When cubic perovskite TiMgO<sub>3</sub> is calculated with MACE-MPA-0+D3(BJ) (machine-learned potential), the speed of sound (longitudinal, polycrystalline) is 8.723 km/s, the isotropic aggregate V<sub>S</sub> is 4.539 km/s and the Debye temperature from elastic wave velocities is 676.4 K. As measured, TiMgO3 (R-3) has a Debye temperature of 687 K (from elastic constants, from the density and sound velocities measured by Liebermann). As measured, TiMgO3 (ilmenite structure, R-3) has a longitudinal speed of sound of 8.38 km/s (polycrystal) and a transverse speed of sound of 4.49 km/s (polycrystal).
When rock-salt SnTe is calculated with DFT-PBE, the speed of sound (longitudinal, polycrystalline) is 3.525 km/s, the isotropic aggregate V<sub>S</sub> is 2.105 km/s and the Debye temperature from elastic wave velocities is 216.4 K. Experimentally, it has a longitudinal speed of sound of 3250 m/s (ultrasonic pulse echo), a transverse speed of sound of 1750 m/s, or 1.75 km/s (ultrasonic pulse echo) and a Debye temperature of 132 K (cubic).